Calculated properties

At the PBE+D3(BJ) level, monoclinic W4S5Se3 (Cm) (Cm atomic arrangement with 45% mixed pairs) shows a V/N of 18.4 A^3/atom. According to GGA-PBEsol, SnGeSi6O16 (C2) (-2% biaxial strain in the (010) plane) has a V/N of 14.5 A^3/atom. When YSi2 (P6/mmm) is measured, the volume is 17.71 Å³/atom (diffraction). At the PET-MAD-S 1.6 (machine-learned potential) level, hexagonal YSi2 shows a V/N of 19.2 A^3/atom. At the SevenNet-0 (machine-learned potential) level, monoclinic Au2Pt3Ag (C2) shows a V/N of 16.8 A^3/atom.